Computed values

compound	theory	theoretical band-gap energy [eV]	expt.
cubic perovskite lanthanum aluminate	DFT-HSE06	4.9	LaAlO3 (rhombohedral perovskite, R-3c): band gap 5.5 eV (single crystal, 300 K, VUV optical absorption)